Computed values

Formula & Symmetry & System & Functional & Remark & Result & experiment \\
\hline
Mo₃PN₄ & P4̄2c, tetragonal & - & r2SCAN+rVV10 & - & density 7.02 g/cm³; formation energy with respect to competing phases 413 meV/atom; energy of cohesion 5.31 eV/atom; density of states at the Fermi level 0.22 per eV per atom & - \\
NaFeGa4O8 & Cm & - & r2SCAN+U & - & average volume per atom 10.6 A^3/atom & - \\
AlV₂O₄ & Imma, orthorhombic & - & r2SCAN+U & not an altermagnet & current spin polarization P (maximized over direction) 0.00 %; maximum altermagnetic splitting ΔE_max 0.00 eV; average altermagnetic spin splitting 0.000 eV & - \\
hexagonal MnNiGe & P6₃/mmc, hexagonal & - & r2SCAN & - & modulus of elasticity in shear 67 GPa; Young's modulus E 173 GPa & - \\
LiMn₂CuAs₂ & P4/nmm, tetragonal & - & r2SCAN & - & largest atomic magnetic moment 3.97 Bohr magnetons; magnetisation μ0M 0.00 T; E(lowest non-FM order) − E(FM) -397 meV per magnetic atom & - \\
L10 iron palladium & - & - & OFR2 & - & largest atomic magnetic moment 3.04 Bohr magnetons; magnetisation μ0M 1.44 T; unsigned degree of spin polarisation at EF 57 %; E(lowest non-FM order) − E(FM) 76 meV per magnetic atom & ordered moment = 3.01 μB (for Fe, extrapolated from room temperature to 0 K, by neutron diffraction); FePd (L1_0, P4/mmm): saturation magnetisation = 1.382 T (298 K) \\
Y₂SnSe₄ & Pmm2, orthorhombic & - & r2SCAN+rVV10 & - & enthalpy of formation -1.62 eV/atom & - \\
Sr₂FeRuO₆ & C2/m, monoclinic & - & r2SCAN & - & total magnetic moment per atom 0.00 μB per atom & - \\
VO(PO₄) (vanadyl phosphate) & Ama2, orthorhombic & - & r2SCAN & - & average volume per atom 15.6 A^3/atom & VO(PO4) (Pnma): volume = 11.87 Å³/atom (diffraction) \\
Mg₂SnGeP₄ & Pc, monoclinic & - & HSE06 & - & calculated smallest direct gap 2.39 eV & - \\
2H-tin disulfide & - & scheme: MBD-FI, parts: layers & HSE06+TS (on r2SCAN+rVV10's structures) & - & exfoliation energy from HSE06 with the Tkatchenko–Scheffler correction 17.1 meV Å⁻² & - \\
Cu₂PtRuO₅ & P2/m, monoclinic & - & r2SCAN & the magnetic order is undecided & largest atomic magnetic moment 0.73 Bohr magnetons; magnetisation μ0M 0.04 T; unsigned degree of spin polarisation at EF 2 % & - \\
ScW₇ & P4/mmm, tetragonal & - & r2SCAN & - & density 16.78 g/cm³; energy of cohesion 7.36 eV/atom; density of states at the Fermi level 0.547 per eV per atom & - \\
MoCr2Mn2 & I4/mmm & - & r2SCAN+rVV10 & - & enthalpy of formation 0.09 eV/atom & - \\
AlRuO₃ & R32, rhombohedral & - & r2SCAN & - & enthalpy of formation -2.09 eV/atom & - \\
Ag₂Cu₃O₆ & P1̄, triclinic & - & r2SCAN & - & modulus of elasticity in shear 24 GPa; Young's modulus E 66 GPa & - \\